DFT results

crystal & space group & case & method & remark & computed band-gap energy [eV] & measured \\
\hline
tetragonal Mg$_2$AuNi & P4/mmm & - & HSE & - & 0.0 & - \\
trigonal SrFe$_2$O$_6$ & P$\bar{3}$1m & on the lattice of SrRu2O6 & HSE & - & 1.3 & - \\
tetragonal LaGe$_2$NbO$_8$ & I$\bar{4}$m2 & - & HSE & - & 4.0 & - \\
ZrTiSnSe6 & P3m1 & +1.5% uniaxial strain along [0001], other dimensions held & TPSS & doubtful: the gap is so narrow that the bands may be crossed or inverted & 0.1 & - \\
tetragonal platinum monosulfide (PtS) & P4$_2$/m & -4.5% uniaxial strain along [110], other dimensions held & r²SCAN & - & 0.5 & unstrained PtS (tetragonal, B17, P42/mmc): optical gap = 0.8 eV (polycrystal) \\
rhombohedral vanadium diboride (VB$_2$) & R$\bar{3}$m & +1.6% uniaxial strain along [0001], other dimensions held & HSE & - & 0.0 & unstrained VB2 (P6/mmm): band gap = 0 eV (a metal, no gap) \\
trigonal MgCd$_3$Hg$_2$Te$_6$ & P3m1 & +2.4% uniaxial strain along [1-100] & HSE & - & 0.8 & - \\
orthorhombic RhGeO$_4$ & Cmmm & +2% uniaxial strain along [010], other dimensions held & PBEsol+DMFT & - & 0.0 & - \\
tetragonal Al$_6$P$_5$As & P$\bar{4}$m2 & -0.8% uniaxial strain along [001] & rSCAN & - & 1.8 & - \\
SO3 & P21/c & +1% biaxial strain in the (010) plane & PBE0-1/3 & - & 9.2 & - \\
tetragonal ordered K$_{0.5}$Rb$_{1.5}$PtH$_2$ & P$\bar{4}$m2 & - & r2SCAN+D3(BJ)-ATM & - & 2.1 & - \\
monoclinic ordered CaGeTe$_{1.5}$Se$_{0.5}$ & Pm & - & HSE & - & 2.0 & - \\